{"compound": "C₃Te₂", "space_group": "Cmce", "system": "under an applied pressure of 4 GPa", "method": "optPBE-vdW", "density of states within about 0.4 eV of the Fermi energy [states/eV per atom]": 0.434}
{"compound": "NaInAs", "space_group": "C2/m", "system": "(001) in-plane biaxial strain of +1%", "method": "DFT-LDA", "theoretical bandgap energy [eV]": 0.00}
{"compound": "MnBPb", "space_group": "P21/m", "system": "spins up-up-down-down", "method": "DFT (PBEsol)", "average nearest-neighbour interatomic distance [Å]": 2.197}
{"compound": "PdZn", "space_group": "Pmmn", "method": "RPA@r2SCAN", "remark": "doubtful: it includes the strain energy of another functional's geometry", "heat of formation [eV per atom]": -0.48}
{"compound": "Cu₇Ag", "space_group": "P6̄m2", "system": "(101̄0) in-plane biaxial strain of -1.5%", "method": "DFT (r2SCAN)", "volume [Å³/atom]": 12.1}
{"compound": "K2NiF4-type La₂NiO₄", "system": "(001) in-plane biaxial strain of +1%", "method": "DFT (PBEsol)", "density of states within about 0.2 eV of the Fermi energy [states/eV per atom]": 0.258, "spin polarization near EF [%]": -51.56, "maximum local spin moment [μB]": 0.410, "experiment": "unstrained La2NiO4 (P42/ncm): ordered moment 1.7 μB (for Ni, roughly)"}
{"compound": "Mn₂Fe₂Al₇", "space_group": "C2/m", "method": "DFT (PBEsol)", "density of states within about 0.4 eV of the Fermi energy [states/eV per atom]": 0.732, "spin polarization near EF [%]": -4.76, "maximum local spin moment [μB]": 0.339}
{"compound": "Ta₂Zn", "space_group": "Fmmm", "system": "+1% [010] uniaxial strain", "method": "SCAN", "density of states within about 0.2 eV of the Fermi energy [states/eV per atom]": 0.715, "mean Fermi speed [10⁵ m/s]": 4.750}
{"compound": "Ag₂GaSbSe₄", "space_group": "Cmme", "method": "DFT (PBEsol)", "heat of formation [eV per atom]": -0.22}
{"compound": "Ti2CuAl2", "space_group": "R3m", "method": "DFT (PBEsol)", "density of states within about 0.2 eV of the Fermi energy [states/eV per atom]": 0.790}
{"compound": "Nb₃SnS₅Se₃", "space_group": "P3m1", "system": "under an applied pressure of 2 GPa", "method": "GFN1-xTB (tight binding)", "density of states within about 0.4 eV of the Fermi energy [states/eV per atom]": 0.853}
{"compound": "Al₂NbVO₈", "space_group": "Pmma", "system": "(001) in-plane biaxial strain of -1.2%", "method": "PET-MAD-S 1.6 (machine-learned potential)", "volume [Å³/atom]": 11.5}